DFT results

Compound	Space group	experiment	Functional	Volume [Å³/atom]
monoclinic Hg3Cd2STe4	Cm	-	r2SCAN meta-GGA	33
Ba4Zn3F14	P-62m	-	r2SCAN meta-GGA	15
orthorhombic RhTa3Zr5	Imm2	-	PET-OMat-S (machine-learned potential)	20
orthorhombic ZnCaO2	Pnma	-	r2SCAN meta-GGA	12
orthorhombic PdLa2As	Cmcm	-	r2SCAN meta-GGA	28
monoclinic Ga2InP2Sb	Cm	-	r2SCAN meta-GGA	25
orthorhombic CoB	Cmcm	CoB (Pnma): volume = 7.86 Å³/atom (diffraction)	r2SCAN meta-GGA	8
CsRb3Sc4S8	R3m	-	r2SCAN+rVV10	24